Crystal	Space group	Case	Functional	Remark	Calculated minimum direct band gap [eV]	measured
TlBr	-	2D sheet	HSE06@PBE	-	3.792	-
In3GaP4	P-43m	-	r2SCAN+rVV10	-	1.258	In0.75Ga0.25P (P63mc): band gap = 1.6 eV (nanostructure, 10 K, photoluminescence assigned to band-to-band emission)
Cd2ZnS2Se	Imm2	uniaxial strain ε = +3% along [100]	HSE06@PBE	-	2.019	-
InGa3N4	P3m1	uniaxial strain ε = -2.4% along [0001]	LDA	-	0.571	InGa3N4 (alloy, P63mc): band gap = 2.55 eV (film, 105 nm, 295 K, optical transmission)
NaAgSe	P4/nmm	-	HSE06	-	0.984	-
Zn3Se2Te	Imm2	-	HSE06@PBE	-	1.813	-
LaTaO4	Cmc2_1	(001)-plane biaxial strain: +1.2%	PBEsol	-	3.389	-
MgZnO2	Pm	(010)-plane biaxial strain: +2%	HSE06@PBE	-	3.385	MgZnO2 (alloy, P63mc): band gap = 4.5 eV (film)
Pb2ZrTiO6	P4/mmm	-	PBE+rVV10L	-	1.635	-
Sn2GeSe6	P-31m	-	LDA	doubtful: the gap is so narrow that the bands may be crossed or inverted	0.318	-
Pb3HfTi2O9	Cm	-	r²SCAN	-	3.011	-
LaYGa2O6	R32	-	HSE06@PBE	-	5.069	-
BiSb5Te9	-	2D sheet, -2% in-plane uniaxial strain perpendicular to the shortest lattice vector	HSE06@PBE	-	1.251	-
BiCl3	Pm-3m	(001) plane strained biaxially by +2%, remaining dimensions unchanged	PBEsol	-	1.120	-
NaOH	Pbcm	(010)-plane biaxial strain: +1.5%	HSE06@PBE	-	5.111	-
LiNbO3	Cc	at p = 12 GPa	PBE0@PBE	-	6.401	LiNbO3 (R3c) at ambient pressure: smallest direct gap = 3.8 eV (single crystal, optical absorption)